{"compound": "Si5C", "space_group": "P3m1", "method": "PBEsol", "mean atomic volume [A^3/atom]": 16.6}
{"compound": "Li4SrBi2", "space_group": "R-3m", "method": "PBEsol", "elastic constant C13 [GPa]": 8.77, "elastic constant C33 [GPa]": 59.57, "elastic constant C44 [GPa]": 17.66, "Poisson's ratio (Hill)": 0.177, "polycrystalline P-wave velocity [km s⁻¹]": 3.370, "polycrystalline shear wave velocity [km s⁻¹]": 2.110}
{"compound": "CdSnF6", "space_group": "Fm-3m", "method": "HSE06", "theoretical energy band gap [eV]": 5.95}
{"compound": "CsCdYF6", "space_group": "P312", "method": "BEEF-vdW", "mean atomic volume [A^3/atom]": 23.1}
{"compound": "Li3Nb3Fe2OsSn3", "space_group": "Imm2", "method": "mBEEF", "remark": "doubtful", "electron effective mass m* [m_0]": 0.40}
{"compound": "ScIn2AlN4", "space_group": "I-4", "method": "PBEsol", "remark": "without LO-TO splitting", "ω_max(Γ) [cm⁻¹]": 651}
{"compound": "YTi2N3", "space_group": "P-3m1", "method": "SCAN+rVV10", "electronic DOS in a window of about ±0.2 eV centered on the Fermi energy [states/eV per atom]": 0.335}
{"compound": "Ca6ZrSe8", "space_group": "Fm-3m", "system": "(001) biaxial strain, ε_∥ = -2.25%, ε_⊥ = 0", "method": "PET-MAD-S 1.6 (machine-learned potential)", "minimum optical phonon frequency ω_min at the Γ point (imaginary modes negative) [cm⁻¹]": 59.59}
{"compound": "GaAlB2As3P", "space_group": "Pm", "method": "PBEsol", "incompressibility [GPa]": 96}
{"compound": "Rb4AlGa3Si2Ge2", "space_group": "Imm2", "system": "+2.4% [001] uniaxial strain", "method": "HSE06", "theoretical E_g^dir [eV]": 0.615}
{"compound": "Ta3Rh5", "space_group": "Cmmm", "system": "+1.6% biaxial strain in the (001) plane", "method": "PBEsol", "mean atomic volume [A^3/atom]": 15.1}
{"compound": "AgTlSe2", "space_group": "R-3m", "system": "+2.4% (11-20) biaxial strain", "experiment": "unstrained AgTlSe2 (P-31m): volume = 28.01 Å³/atom (diffraction)", "method": "PBEsol", "mean atomic volume [A^3/atom]": 23.0}
{"compound": "MgHgSeTe", "space_group": "R3m", "method": "HSE06", "theoretical E_g^dir [eV]": 1.010}
{"compound": "LaNiRuSn2", "space_group": "I-4m2", "method": "MACE-MPA-0 (machine-learned potential)", "formation energy from the elements [eV/atom]": -0.41}
{"compound": "Nb2AlC", "space_group": "Cm", "method": "HSE06", "electronic DOS in a window of about ±0.4 eV centered on the Fermi energy [states/eV per atom]": 0.286}
{"compound": "Ti2Ge2O7", "space_group": "C2/m", "system": "with the lattice vectors of Ti2Si2O7", "method": "r²SCAN", "remark": "doubtful: it relaxed to a cell whose proportions differ from the given one's by over 8%; without LO-TO splitting", "ω_max(Γ) [cm⁻¹]": 1107}
{"compound": "cubic InN", "system": "pressure: 2.5 GPa", "experiment": "InN (zincblende, F-43m) at ambient pressure: band gap = 0.61 eV (direct)", "method": "HSE06", "theoretical E_g^dir [eV]": 0.603}
{"compound": "Nb8AsP7", "space_group": "Cmm2", "method": "r²SCAN", "a [Å]": 6.702, "lattice parameter b [Å]": 6.722, "cell parameter along the c axis [Å]": 11.48, "density [g/cm3]": 6.646, "mean nearest-neighbor separation [Å]": 2.542, "shortest bond length from P to its first coordination sphere [Å]": 2.536}
{"compound": "TiAlCu2", "space_group": "P4/nmm", "experiment": "TiAlCu2 (Fm-3m): volume = 13.66 Å³/atom (diffraction)", "method": "r²SCAN", "mean atomic volume [A^3/atom]": 13.6}
{"compound": "MgZnS2", "space_group": "Pmc2_1", "method": "r²SCAN", "minimum optical phonon frequency ω_min at the Γ point (imaginary modes negative) [cm⁻¹]": 67.56, "mean electronic dielectric constant ε_∞": 4.498, "direction-averaged n(0)": 2.121}
{"compound": "Sr2PoS", "space_group": "P4/mmm", "method": "RPA@r2SCAN", "energy relative to the composition-weighted average of SrPo and SrS in their Fm-3m forms [meV per atom]": 147.2}
{"compound": "K2CaSn2S4", "space_group": "C2/m", "system": "+1.2% biaxial strain in the (100) plane", "method": "HSE06", "theoretical energy band gap [eV]": 1.61}
{"compound": "LiGaTe2", "space_group": "I4/mcm", "experiment": "LiGaTe2 (chalcopyrite, I-42d): band gap = 2.41 eV (single crystal, 298 K)", "method": "SCAN", "theoretical E_g^dir [eV]": 0.376}
{"compound": "Na3ClF2", "space_group": "P-3m1", "method": "LDA", "remark": "without LO-TO splitting", "ω_max(Γ) [cm⁻¹]": 335}